Calculated properties

Within DFT-PBEsol, InGaSeS (Pm) (3 + 3 superlattice) is found to have a mean distance from S to its 3 nearest neighbours of 2.475 Å and a mean distance from Se to its 3 nearest neighbours of 2.583 Å.
Within DFT-PBE, ScVGe$_2$ (Pmn2$_1$) is found to have a volume of 16.8 Å³ per atom.
Within DFT-PBEsol, FeMnB$_2$ (Pmc2$_1$) is found to have a net magnetic moment of 0.77 μB per atom. Experiment gives FeMnB2 (alloy, Pnma) a saturation moment per atom of 0.6816 μB (magnetometry).
NbWSe$_2$S$_2$ (P$\bar{6}$m2) (superlattice period 4 + 4) was studied in GFN1-xTB (tight binding), where its volume equals 17.5 Å³ per atom.
Ti2InN (P63/mmc) was studied in DFT-r2SCAN, where its density of states within about 0.4 eV of the Fermi level equals 0.504 states/eV per atom.
Within DFT-PBE, cubic CsSnBr3 (Pm-3m) is found to have a hole mass (harmonic mean over directions) of 0.064 m_e.
Within SevenNet-l3i5 (machine-learned potential), Gd$_2$LaYO$_6$ (P3m1) (superlattice period 1 + 1) is found to have a shear modulus (Hill average) of 33.99 GPa, a Young's modulus (Hill average) of 93.65 GPa, an elastic constant C11 of 213.5 GPa, an elastic constant C12 of 131.4 GPa, an elastic constant C13 of 87.07 GPa and an elastic constant C33 of 149.1 GPa.
Within DFT (LDA), a nanosheet of NbS$_2$ (bilayer, 0° twist, S atop S) is found to have a density of states within about 0.2 eV of the Fermi level of 0.833 states/eV per atom and a binding energy of the two layers of 0.231 J/m².
Within DFT-PBE, PdFe$_2$ (I4/mmm) is found to have a net magnetic moment of 1.94 μB per atom.
Within r²SCAN+rVV10, a nanosheet of MoS$_2$ (untwisted bilayer, S facing a hollow of the other layer) (remark: doubtful) is found to have an electron affinity of 4.24 eV.
CoNiSi$_2$Ge$_2$ (R$\bar{3}$m) (superlattice period 4 + 4) was studied in DFT-PBEsol, where its volume equals 13.7 Å³ per atom.
ordered MnCuCdAl$_{0.5}$In$_{0.5}$ (P4mm) (superlattice period 2 + 2) was studied in DFT-PBEsol, where its volume equals 15.2 Å³ per atom.
ordered ScTa$_{0.5}$Nb$_{0.5}$O$_4$ (Cmmm) (superlattice period 1 + 1) was studied in DFT-PBE, where its volume equals 12.1 Å³ per atom.
Within rev-vdW-DF2, ordered Hf$_{0.5}$Ti$_{0.5}$Si (Pmc2$_1$) (superlattice period 1 + 1) is found to have a density of states within about 0.4 eV of the Fermi level of 0.363 states/eV per atom.
In$_4$AlGaN$_6$ (Pm) (superlattice period 1 + 1) was studied in DFT-PBEsol, where its mean distance from Ga to its 4 nearest neighbours equals 2.030 Å and its mean distance from Al to its 4 nearest neighbours equals 1.972 Å.
Within PBE+D3(BJ), BeBrCl (Pccm) (superlattice period 2 + 2) is found to have a shear modulus (Hill average) of 6.91 GPa, a Young's modulus (Hill average) of 17.05 GPa and a Poisson's ratio (Hill average) of 0.234.
FeMoCo$_3$Pt$_3$ (Pmm2) (superlattice period 2 + 2) was studied in SevenNet-l3i5 (machine-learned potential), where its formation energy equals -0.15 eV per atom.
Within DFT-PBE, NiPd (P-3m1) (2 + 2 superlattice) (remark: doubtful) is found to have a net magnetic moment of 0.51 μB per atom.
AgAuPdSn (Pmn2$_1$) was studied in MACE-MPA-0 (machine-learned potential), where its bulk modulus equals 94 GPa.
Zn$_3$Cd$_3$S$_2$Se$_2$Te$_2$ (Pm) (superlattice period 1 + 1) was studied in vdW-DF-cx, where its mean electron effective mass equals 0.09 electron masses.
A nanosheet of SbBiSeTe$_2$ (double layer, interlayer rotation 180°, Te at the Se top site) was studied in PBE+D3, where its binding energy of the two layers equals 0.342 J/m².
Within DFT-PBEsol, a nanosheet of TaSe$_2$ (2L, θ = 180°, Se atop Se) is found to have a work function of 5.46 eV.
Within DFT (LDA), SnSi$_2$Ge$_3$ (Imm2) is found to have a formation energy of 0.05 eV per atom.
Within MACE-MPA-0 (machine-learned potential), CoNiGeSi (Pm) (superlattice period 2 + 2) is found to have a shear modulus (Hill average) of 70.89 GPa and a Young's modulus (Hill average) of 185.0 GPa.